germanium dioxide [No. 70]; PBEsol; calculated density: 3.424 g cm⁻³; unit-cell parameter a: 5.051 angstrom; c lattice constant: 15.65 angstrom [experimental value: GeO2 (tetragonal, P42/mnm): density 6.239 g/cm³ (298 K)]
Li2SnN2 [No. 164], uniaxial strain ∥ [0001]: +1.5%, transverse dimensions constant; HSE06@PBE; calculated minimum vertical band gap: 3.220 eV
SnGe3S4 [No. 6]; LDA (remark: doubtful); electron effective mass: 0.24 m0
GeSi2O6 [C2], +1% uniaxial strain along [001]; PBE; distance from Ge to its farthest first-shell neighbor: 1.757 angstrom; mean strain normal to the load axis: -0.214 %
TiTa2MoCo8 [No. 156]; MACE-MPA-0 (machine-learned potential); elastic stiffness constant C44: 60.47 GPa; ν_H: 0.338; polycrystalline longitudinal sound velocity: 5.247 km s⁻¹; polycrystalline shear wave velocity: 2.596 km s⁻¹; elastic Debye temperature θ_D: 373.6 K
Zn2SSe [No. 156], (0001)-plane biaxial strain: +0.8%; PET-OMat-S (machine-learned potential); V/N: 22.2 Å3/atom
Cs3BiSbBr9 [P3m1]; PET-OMAD-S (machine-learned potential); compression modulus: 11 GPa
Ta3NbO10 [No. 38], under uniaxial strain of +1.5% in the [100] direction; PBEsol; ΔE vs. the undeformed cell: 2.461 meV per atom; σ (uniaxial, tension positive): 3.033 GPa
Al4PAs3 [No. 25], (001)-plane biaxial strain: +1%; PBEsol; V/N: 22.5 Å3/atom
Pb3ZrF10 [Pmmm]; PBE; V/N: 14.6 Å3/atom [experimental value: Pb3ZrF10 (Cmcm): volume 14.49 Å³/atom (diffraction)]
Rh2Au2CS [No. 99]; vdW-DF-cx (remark: doubtful: it includes the strain energy of another functional's geometry); formation energy per atom: 0.68 eV atom⁻¹
Nowotny–Juza lithium zinc phosphide, using the LiZnAs cell parameters; vdW-DF-C09; calculated energy band gap: 0.98 eV [experimental value: unstrained LiZnP (F-43m): band gap 2.04 eV (optical measurement at room temperature)]
chromium triiodide, ultrathin sheet; PBE; ionization potential: 5.79 eV
CdZnGe2O6 [No. 146], using the CdZnSn2O6 cell parameters; HSE06@PBE; calculated energy band gap: 2.39 eV
HfNbC2 [P4/mmm], +1.5% biaxial strain in the (001) plane; PBEsol; (001) out-of-plane strain: -0.516 %
Pd2Au [No. 63], P = 8 GPa; PET-MAD-S 1.6 (machine-learned potential); V/N: 15.1 Å3/atom
Mn3WO6 [R3]; r2SCAN+rVV10; calculated energy band gap: 1.19 eV
MoSe2, sheet, -3% biaxial strain in its plane; Stillinger-Weber (force field); ΔE vs. the undeformed cell: 25.73 meV per atom; mean normal membrane stress (tension positive): -4.625 N/m
Nb2CO [No. 187], P = 15 GPa; PBEsol; unit-cell parameter a: 2.912 angstrom; c lattice constant: 5.740 angstrom; calculated density: 8.423 g cm⁻³; average nearest-neighbor distance ⟨d_NN⟩: 2.199 angstrom
W3MoO12 [No. 99], (001)-plane biaxial strain: -2%; PET-OMat-S (machine-learned potential); ΔE vs. the undeformed cell: 16.07 meV per atom; average of the two in-plane principal stresses (tension taken as positive): -8.943 GPa
CuAu-ordered AgInSe2 [P-4m2]; LDA; formation energy per atom: -0.34 eV atom⁻¹ [experimental value: AgInSe2 (I-42d): formation enthalpy -241.8 kJ/mol]
Ga3PAsSb [No. 156]; SevenNet-l3i5 (machine-learned potential); min. optical phonon freq. at Γ (imag. as negative): 51.13 cm-1
MnFeNi6 [No. 123]; PET-OMat-S (machine-learned potential); elastic stiffness constant C44: 134.3 GPa; ν_H: 0.269; polycrystalline longitudinal sound velocity: 5.846 km s⁻¹; polycrystalline shear wave velocity: 3.289 km s⁻¹; elastic Debye temperature θ_D: 487.6 K
L21 AlTaRu2; PBEsol; formation energy per atom: -0.71 eV atom⁻¹